## Li$_{2}$MgTl (space group Fm$\bar{3}$m, no. 225)
PBEsol results
density of states within about 0.2 eV of the Fermi level: 0.304 states/eV per atom
mean Fermi velocity: 10.16 10⁵ m/s

## HfReS2Se2 (space group P3m1), -1.5% biaxial strain in the (0001) plane
rev-vdW-DF2 results
density of states within about 0.2 eV of the Fermi level: 0.571 states/eV per atom
energy relative to the unstrained cell: 6.901 meV/atom
mean in-plane stress, positive in tension: -3.372 GPa

## Na$_{2}$CdGe (space group F$\bar{4}$3m, no. 216)
PBE results
density of states within about 0.2 eV of the Fermi level: 0.122 states/eV per atom
shear modulus (Hill average): 13.56 GPa
Young's modulus (Hill average): 35.25 GPa
elastic constant C11: 42.55 GPa
elastic constant C12: 22.83 GPa
elastic constant C44: 16.78 GPa

## Hf3MoN4 (space group Imm2), on the lattice of Hf3ZrN4
r2SCAN results
density of states within about 0.2 eV of the Fermi level: 0.428 states/eV per atom

## ZrTi$_{3}$Si$_{2}$Ge$_{2}$ (space group Pm, no. 6)
PBEsol results
density of states within about 0.2 eV of the Fermi level: 0.303 states/eV per atom

## LiPt$_{7}$ (space group Fm$\bar{3}$m, no. 225)
PBEsol results
density of states within about 0.2 eV of the Fermi level: 1.162 states/eV per atom
shear modulus (Hill average): 101.9 GPa
Young's modulus (Hill average): 271.8 GPa
elastic constant C11: 366.1 GPa
elastic constant C12: 224.7 GPa
elastic constant C44: 130.2 GPa

## bcc Hf
PBEsol results
density of states within about 0.2 eV of the Fermi level: 1.794 states/eV per atom
mean Fermi velocity: 4.107 10⁵ m/s

## MgCu2-type ZrZn$_{2}$, at 4 GPa
r2SCAN results
density of states within about 0.2 eV of the Fermi level: 1.222 states/eV per atom
melting point: 1570 K
measured: ZrZn2 (Fd-3m) at ambient pressure: melting point 1453 K (quoted from phase-diagram compilations)